[r2SCAN] Cu2ZnTcO6 [P-1, no. 2]: maximum local moment m_max = 0.61 μ_B, magnetization = 0.00 T, min(E_non-FM) − E_FM = -7 meV per magnetic atom
[r2SCAN] GdTiTeI5 [P1, no. 1]: maximum local moment m_max = 7.00 μ_B, magnetization = 0.25 T, min(E_non-FM) − E_FM = 0.0 meV per magnetic atom
[r2SCAN+U] Cr3O4 [I41/amd]: maximum local moment m_max = 3.02 μ_B, magnetization = 0.00 T, min(E_non-FM) − E_FM = -25 meV per magnetic atom
[r2SCAN] Mn3B10 [P2/m, no. 10] (remark: the magnetic order is undecided): maximum local moment m_max = 0.76 μ_B, magnetization = 0.08 T, modulus of the electron spin polarization P(E_F) = 2 %
[r2SCAN+rVV10] ordered Cs0.5Na0.5MnAs [P4/nmm, no. 129]: maximum local moment m_max = 4.09 μ_B, magnetization = 0.00 T, min(E_non-FM) − E_FM = -391 meV per magnetic atom
[PBE] Cr3Co3GaAs2 [P-62m, no. 189]: maximum local moment m_max = 2.58 μ_B, magnetization = 0.00 T, modulus of the electron spin polarization P(E_F) = 0.0 %, min(E_non-FM) − E_FM = -83 meV per magnetic atom
[r2SCAN+U] Ca2FeO4 [I4/mmm, no. 139]: maximum local moment m_max = 3.41 μ_B, magnetization = 0.56 T, modulus of the electron spin polarization P(E_F) = 100 %, min(E_non-FM) − E_FM = 4.5 meV per magnetic atom
[r2SCAN] SrCo2H7 [Cmmm]: maximum local moment m_max = 1.30 μ_B, magnetization = 0.00 T, modulus of the electron spin polarization P(E_F) = 0.0 %, min(E_non-FM) − E_FM = -39 meV per magnetic atom
[r2SCAN] MnRh2H3 [Cmmm, no. 65]: maximum local moment m_max = 3.55 μ_B, magnetization = 0.00 T, modulus of the electron spin polarization P(E_F) = 0.0 %, min(E_non-FM) − E_FM = -69 meV per magnetic atom
[r2SCAN+U] Ca4FeO5 [R-3m, no. 166] (remark: the magnetic order is undecided): maximum local moment m_max = 3.55 μ_B
[r2SCAN] Na7Cu2Cl11 [P-1, no. 2]: maximum local moment m_max = 0.57 μ_B, magnetization = 0.00 T, min(E_non-FM) − E_FM = -4.1 meV per magnetic atom
[r2SCAN] KMnAs [P4/nmm]: maximum local moment m_max = 4.09 μ_B, magnetization = 0.00 T, min(E_non-FM) − E_FM = -369 meV per magnetic atom [observed: ordered moment 4.03 μB (powder, for Mn, 14 K, neutron diffraction)]